{"formula": "2H-ScCuO2", "case": "phosphorus on the oxygen site (PO), 1-in-16 replacement", "xc": "HSE06", "remark": "doubtful: the run may have ended in a false, metastable or unconverged electronic or spin state", "calculated electronic gap between occupied and empty levels [eV]": 0.178}
{"formula": "tetragonal Ti2CrIr", "sg": "P4/mmm", "case": "neutral iridium-on-titanium antisite (IrTi), pure-element reservoirs, 32-atom supercell", "xc": "r2SCAN+rVV10", "remark": "doubtful: it includes the strain energy of another functional's geometry", "formation energy E_f [eV]": -0.07}
{"formula": "rhombohedral Y8GaP3Se4", "sg": "R-3m", "case": "tellurium on the selenium site (TeSe) (site 2 of 2), 1-in-8 replacement", "xc": "r2SCAN", "DOS within ~0.4 eV of EF [states/eV per atom]": 0.276}
{"formula": "orthorhombic Ti3Pt4Si4", "sg": "Immm", "xc": "PET-OMat-S (machine-learned potential)", "polycrystalline shear modulus in the Voigt-Reuss-Hill approximation [GPa]": 69.66, "Hill-averaged Young's modulus [GPa]": 185.0, "highest Γ-point phonon frequency of the simulation cell [cm^-1]": 489.5, "Voigt-Reuss-Hill Poisson ratio ν_VRH": 0.328, "longitudinal acoustic velocity (polycrystalline average) [km/s]": 5.174, "polycrystalline shear wave velocity [km/s]": 2.618}
{"formula": "tetragonal ScZr4Co5", "sg": "P4/mmm", "xc": "PBEsol", "bulk modulus [GPa]": 135}
{"formula": "hexagonal CaAu2Al", "sg": "P63/mmc", "case": "nickel on the gold site (NiAu), 25% Ni-doped", "xc": "LDA", "DOS within ~0.4 eV of EF [states/eV per atom]": 0.488}
{"formula": "rhombohedral In3Se3S", "sg": "R-3m", "xc": "PET-MAD-S 1.6 (machine-learned potential)", "bulk modulus [GPa]": 55}
{"formula": "Pb2SeTe", "sg": "I41/amd", "xc": "r2SCAN", "ΔEf [eV per atom]": -0.57}
{"formula": "(100)-oriented tetragonal BaCu2P2 surface", "sg": "P4/nmm", "case": "6.3-Å-thick slab", "xc": "r2SCAN+D3(BJ)", "E_vac − EF [eV]": 3.71}
{"formula": "orthorhombic CsAlCl4", "sg": "Pnma", "case": "neutral chlorine-site vacancy (VCl) (site 1 of 3), pure-element reservoirs, 24-atom supercell", "xc": "HSE06", "formation energy E_f [eV]": 3.98}
{"formula": "monoclinic Sb2AsTeS", "sg": "C2/m", "xc": "r2SCAN+rVV10", "calculated electronic band gap [eV]": 0.16}
{"formula": "Li3PS4", "sg": "Pmn21", "case": "neutral P-on-S antisite (site 1 of 3), 32-atom cell", "xc": "HSE06", "calculated electronic gap between occupied and empty levels [eV]": 1.633, "total magnetization of the cell [μ_B]": 1, "max. atomic spin moment ms [μ_B]": 0.376}
{"formula": "rocksalt InSe", "case": "niobium on the indium site (NbIn), 1-in-16 replacement", "xc": "r2SCAN", "a-axis length [Å]": 5.869, "average distance from the dopant site to its 6 nearest neighbors [Å]": 2.634, "relative change in volume per atom [%]": 0.241}
{"formula": "cubic SrReF6", "sg": "Fm-3m", "xc": "PBEsol", "remark": "doubtful", "electron band mass [mₑ]": 3.42}
{"formula": "monoclinic CaMnCl4", "sg": "P2/m", "case": "ultrathin sheet, 1L", "xc": "r2SCAN+rVV10", "energy of cleavage [J/m2]": 0.17}
{"formula": "ZrTe", "sg": "P4/nmm", "xc": "rVV10", "atomic volume [Å³ per atom]": 26.3, "measured": "ZrTe (P-6m2): volume 23.63 Å³/atom (diffraction)"}
{"formula": "trigonal Ga6Al2Se5S3", "sg": "P3m1", "case": "tellurium on the sulfur site (TeS) (site 2 of 3), 1-in-9 replacement", "xc": "LDA", "remark": "doubtful: it includes the strain energy of another functional's geometry", "substitutional energy [eV]": 0.82}
{"formula": "Cu4ZrS4", "sg": "I-42m", "case": "(001) surface, 21.4 Å film", "xc": "MS0", "valence band maximum below the vacuum level [eV]": 5.86}
{"formula": "MgHfPt2As2", "sg": "I-42d", "xc": "PBEsol", "ΔEf [eV per atom]": -0.81}
{"formula": "Pt2Pd3Cu", "sg": "P4/mmm", "xc": "EAM (force field)", "second-order elastic constant C44 [GPa]": 84.58, "Voigt-Reuss-Hill Poisson ratio ν_VRH": 0.364, "longitudinal acoustic velocity (polycrystalline average) [km/s]": 4.322, "polycrystalline shear wave velocity [km/s]": 2.000, "Debye temperature from elastic constants [K]": 276.4}
{"formula": "MAX-phase V2GaC", "case": "niobium on the gallium site (Nb_Ga), 1-in-8 replacement", "xc": "r2SCAN", "substitutional energy [eV]": 0.70}
{"formula": "(010)-oriented orthorhombic Zr4Co surface", "sg": "Ibam", "case": "6.3-Å-thick slab", "xc": "LDA", "DOS within ~0.2 eV of EF [states/eV per atom]": 1.548}
{"formula": "(11-20)-oriented hexagonal RhAl3 surface", "sg": "P63/mmc", "case": "4.3-Å-thick slab", "xc": "HSE06", "remark": "doubtful", "DOS within ~0.2 eV of EF [states/eV per atom]": 0.243}
{"formula": "Al5PNAsSb2", "sg": "Cm", "xc": "SevenNet-0 (machine-learned potential)", "Debye temperature from elastic constants [K]": 300.1}
{"formula": "monoclinic Nb7S12", "sg": "C2/m", "xc": "PBEsol+DMFT", "maximum PM-phase persistent d-shell moment [μ_B]": 0.792, "maximum short-time (τ = 0) d-shell moment [μ_B]": 1.788, "mass enhancement m*/m": 1.522}
{"formula": "(101)-oriented tetragonal NbRh surface", "sg": "P4/mmm", "case": "11.4-Å-thick slab", "xc": "PBEsol+DMFT", "maximum PM-phase persistent d-shell moment [μ_B]": 0.170, "maximum short-time (τ = 0) d-shell moment [μ_B]": 1.769, "mass enhancement m*/m": 1.142}
{"formula": "BaSr2CrF8", "sg": "P-1", "case": "(110) surface, 3.5 Å film", "xc": "PBEsol+DMFT", "maximum PM-phase persistent d-shell moment [μ_B]": 3.928, "maximum short-time (τ = 0) d-shell moment [μ_B]": 3.956}
{"formula": "monoclinic HfW3Mo4N8", "sg": "Pm", "case": "carbon on the nitrogen site (CN) (site 2 of 8), 1-in-16 replacement", "xc": "r2SCAN", "DOS within ~0.4 eV of EF [states/eV per atom]": 0.348}
{"formula": "(001)-oriented monoclinic Ni3Si4 surface", "sg": "C2/m", "case": "9.0-Å-thick slab", "xc": "MS-PBEl", "calculated electronic band gap [eV]": 0.00}
{"formula": "(001)-oriented monoclinic HfTi4C2N3 surface", "sg": "C2/m", "case": "14.5-Å-thick slab", "xc": "PBEsol", "DOS within ~0.2 eV of EF [states/eV per atom]": 0.317}
{"formula": "tetragonal Ca4AsBiO", "sg": "I4mm", "case": "nitrogen on the oxygen site (NO), 1-in-5 replacement", "xc": "r2SCAN+D3(BJ)", "substitutional energy [eV]": 4.83}
{"formula": "triclinic Si3GeS4Se4", "sg": "P1", "xc": "HSE06+D3", "calculated electronic band gap [eV]": 3.28}